Compound & Symmetry & System & Theory & Remark & Electron affinity [eV] & measured \\
\hline
LiCN4H2O & P-1 & isolated sheet, 1 layer & rVV10 & - & 1.72 & - \\
MgPb2SSe2 & P3m1 & (11-20) surface, 10.2 Å film & PBEsol & - & 3.55 & - \\
SnSSe & - & neutral S-on-Se antisite in a sheet, 24-atom cell & LDA & - & 5.45 & - \\
HfTi2SiO8 & Imm2 & (100) facet, 9.6 Å film & r2SCAN & - & 6.05 & - \\
NaYSSe & R3m & (11-20) surface, 8.0 Å film & HSE06 & - & 2.35 & - \\
MgLa2ZrO6 & P21/c & (010) facet, 5.8 Å film & WC & - & 1.38 & - \\
GaAl4N5 & I4/m & (110) facet, 4.6 Å film & r2SCAN+D4 & - & 3.41 & - \\
rocksalt KBr & Fm-3m & (001) facet, 9.8 Å film & PBEsol+D3(BJ) & - & 0.81 & KBr (Fm-3m): electron affinity = 0.9 eV (published photoelectric threshold minus luminescence-excitation gap) \\
AlSiO3 & - & (10-10) film, about 8 Å thick (on the ordered crystal's own axes), with Se for the outermost O & N12-SX & - & 2.11 & - \\
PbSn4Se5 & C2/m & (100) surface, 6.1 Å film & PBEsol & doubtful: the cells may differ in a second way, such as a distortion that only some of them made, so their differences needn't come from the stated change & 4.24 & - \\
HCdOF & Pmn21 & (010) facet, 11.0 Å film & HSE06 & - & 4.06 & - \\
HfSnO4 & - & (001)-cut slab, about 10 Å thick (on the ordered crystal's own axes), with S for the outermost O & r2SCAN & - & 5.58 & - \\
HgZn4S3Se2 & Imm2 & (100) facet, 7.9 Å film & HSE06 & - & 3.84 & - \\
Mg2HgZn2Se5 & R3m & (11-20) facet, 8.3 Å film & HSE03 & - & 3.86 & - \\
K5HBr4 & I4/mmm & (100) facet, 9.2 Å film & r2SCAN & - & 1.11 & - \\
NaLi4NBr2 & R-3m & (11-20) facet, 9.5 Å film & r2SCAN & - & 1.79 & - \\
Mo4S5Se2Te & - & Cl substitutional on Se (Cl(Se)) (site 2 of 2) in a sheet, 1 in 8 & HSE06 & doubtful & 3.69 & - \\
orthorhombic BaSiO3 & - & (001) facet, 12.4 Å film & HSE06 & - & 0.72 & - \\
InTiF5 & Imm2 & (010) facet, 8.9 Å film & HSE06 & - & 4.68 & - \\
In2Ga4Te3S3 & - & sheet & r2SCAN+D3(BJ) & doubtful & 4.00 & - \\
Au2ZnAt4 & I-42m & (101) facet, 11.4 Å film & HSEsol & - & 3.91 & - \\
VSe2H & - & isolated sheet & vdW-DF-cx & - & 4.44 & - \\
Tl5BiTe4 & - & (110)-cut slab, about 9 Å thick (on the ordered crystal's own axes), with Ag for the outermost Tl & HSE12s & - & 3.75 & - \\
Cd2ZnSSe2 & P3m1 & (11-20) facet, 4.1 Å film & PBEsol & - & 3.74 & - \\
As2Se3 & - & Si substitutional on As (Si(As)) (6-fold site) in a sheet, 6.25% Si & HSE06 & - & 4.30 & - \\
Sb2S3 & P-1 & sheet, 2 layers & rVV10 & - & 3.68 & - \\
YBiO4 & C2/c & (010) facet, 5.5 Å film & vdW-DF3-opt2 & - & 5.81 & - \\
Pb3SeTe2 & Pmmn & (100) facet, 8.9 Å film & LDA & - & 3.89 & - \\
LaRhAsO & P4/nmm & (100) facet, 8.2 Å film & HSE06 & doubtful & 3.50 & - \\
MgCuP & P-62m & (10-10) facet, 21.7 Å film & r2SCAN & - & 2.86 & - \\
BaSr2Sc2O6 & I4/mmm & (101) facet, 4.0 Å film & SCAN+rVV10 & - & 1.47 & - \\
Li2MgZnN2 & R3m & (11-20) facet, 3.5 Å film & SCAN+rVV10 & - & 2.26 & - \\